Rb3Ta2AsS11 (Cc): calculated and measured properties

### Band gap
| source | value | notes |
|---|---|---|
| rev-vdW-DF2 | 1.76 eV | calculated |
| DFT-HSE06 | 2.85 eV | calculated |
| DFT-PBEsol | 1.76 eV | calculated |
| GLLB-SC, on the r2SCAN+rVV10 structure | 3.17 eV | calculated |
| PBE0 | 3.58 eV | calculated |
| r2SCAN+D3 | 2.13 eV | calculated |
| r2SCAN0 | 3.74 eV | calculated |
| vdW-DF2 | 1.78 eV | calculated |
| optB86b-vdW | 1.78 eV | calculated |
| DFT-PBE | 1.87 eV | calculated |
| DFT-r2SCAN | 2.14 eV | calculated |
| AM05 | 1.85 eV | calculated |
| DFT (LDA) | 1.68 eV | calculated |
| r2SCAN+rVV10, corrected for spin-orbit coupling | 2.08 eV | calculated |
| expt. | 2.21 eV | optical gap, powder, electronic absorption spectroscopy |

### Volume
| source | value | notes |
|---|---|---|
| PBE+D3 | 25.61 Å³/atom | calculated |
| MS2 | 27.09 Å³/atom | calculated |
| DFT-r2SCAN | 27.15 Å³/atom | calculated |
| DFT-PBEsol | 25.77 Å³/atom | calculated |
| DFT (LDA) | 23.92 Å³/atom | calculated |
| HSEsol | 26.14 Å³/atom | calculated |
| PBE0 | 28.07 Å³/atom | calculated |
| DFT-HSE06 | 28.13 Å³/atom | calculated |
| r2SCAN0 | 27.03 Å³/atom | calculated |
| DFT-PBE | 28.69 Å³/atom | calculated |
| AM05 | 27.68 Å³/atom | calculated |
| r2SCANh | 27.12 Å³/atom | calculated |
| r2SCAN+D4 | 26.34 Å³/atom | calculated |
| BEEF-vdW | 28.72 Å³/atom | calculated |
| expt. | 25.67 Å³/atom | 100 K, diffraction |